{"compound": "Be2BrCl3", "space_group": "C2", "method": "HSE06", "calculated minimum vertical gap between the valence and conduction bands [eV]": 7.48, "volumetric mass density [g cm⁻³]": 2.46, "ΔE vs. competing phases [meV/atom]": 31}
{"compound": "tetragonal CoCrO(PO4)", "space_group": "P4122", "method": "r2SCAN+U", "net magnetic moment μ [μB per atom]": 0.0}
{"compound": "tetragonal BaFe2Cu4As2", "space_group": "P4/mmm", "method": "r2SCAN+rVV10", "remark": "the magnetic order is undecided", "net magnetic moment μ [μB per atom]": 0.0}
{"compound": "NaYBe4N4", "space_group": "I4/mcm", "method": "r²SCAN", "cell volume per atom [A^3/atom]": 11}
{"compound": "alpha-Hg3S2Cl2", "space_group": "I213", "method": "r2SCAN+rVV10", "volumetric mass density [g cm⁻³]": 6.85, "ΔE vs. competing phases [meV/atom]": -62, "cohesion energy [eV atom⁻¹]": 2.13, "observed": "density 6.827 g/cm³ (corderoite, from X-ray cell)"}
{"compound": "orthorhombic Cu2GaSiPS3", "space_group": "Pmn21", "method": "r²SCAN", "volumetric mass density [g cm⁻³]": 4.03, "ΔE vs. competing phases [meV/atom]": 58, "cohesion energy [eV atom⁻¹]": 3.95}
{"compound": "Sr(NO2)2", "space_group": "Cm", "method": "HSE06", "formation energy [eV atom⁻¹]": -1.0, "observed": "Sr(NO2)2 (phase not stated): formation enthalpy -750.4 kJ/mol (298 K)"}
{"compound": "triclinic BeAlReO6", "space_group": "P1", "method": "r2SCAN+rVV10", "formation energy [eV atom⁻¹]": -2.4}
{"compound": "cubic Li2DyPb", "space_group": "Fm-3m", "method": "r²SCAN", "remark": "4f moments left out", "net magnetic moment μ [μB per atom]": 0.0}
{"compound": "Li4Cu2Ga13", "space_group": "R3m", "method": "r²SCAN", "cell volume per atom [A^3/atom]": 18}
{"compound": "tetragonal CaIn2Ge2", "space_group": "I4/mmm", "method": "r²SCAN", "calculated energy gap [eV]": 0.0}
{"compound": "rhombohedral Rb3CuC4", "space_group": "R-3m", "method": "HSE06", "net magnetic moment μ [μB per atom]": 0.0}
{"compound": "tetragonal Ti2ON", "space_group": "P4/mmm", "method": "PBE", "formation energy [eV atom⁻¹]": -2.0}
{"compound": "cubic KSrCeBiO6", "space_group": "F-43m", "method": "DD-r2SCANH with spin-orbit coupling", "calculated energy gap [eV]": 4.3}
{"compound": "LiTiNiAl", "space_group": "F-43m", "method": "PBE", "net magnetic moment μ [μB per atom]": 0.0}
{"compound": "cubic Ag2MoO4", "method": "r2SCAN+rVV10", "cell volume per atom [A^3/atom]": 14, "observed": "volume 14.45 Å³/atom (298 K, diffraction)"}
{"compound": "tetragonal BeV2SiO8", "space_group": "P-4", "method": "r²SCAN", "cell volume per atom [A^3/atom]": 17}
{"compound": "Pb3Ta4O13", "space_group": "R3m", "method": "r²SCAN", "formation energy [eV atom⁻¹]": -2.6}
{"compound": "NaAgO", "space_group": "I4/mmm", "method": "HSE06", "calculated energy gap [eV]": 2.4}
{"compound": "monoclinic MnTa2O6", "space_group": "C2/m", "method": "PBE", "volumetric mass density [g cm⁻³]": 7.28, "ΔE vs. competing phases [meV/atom]": 44, "cohesion energy [eV atom⁻¹]": 6.82, "observed": "MnTa2O6 (columbite, Pbcn): density 8.02 g/cm³ (X-ray density)"}
{"compound": "ThHfTi2O8", "space_group": "I-4", "method": "r²SCAN", "formation energy [eV atom⁻¹]": -3.6}
{"compound": "YNi2In", "space_group": "Pmma", "method": "r²SCAN", "formation energy [eV atom⁻¹]": -0.5}
{"compound": "rhombohedral Sr2N", "space_group": "R-3m", "method": "rev-vdW-DF2", "cell volume per atom [A^3/atom]": 29}
{"compound": "tetragonal K2BaCoO4", "space_group": "I-42m", "method": "r2SCAN+U", "formation energy [eV atom⁻¹]": -1.7}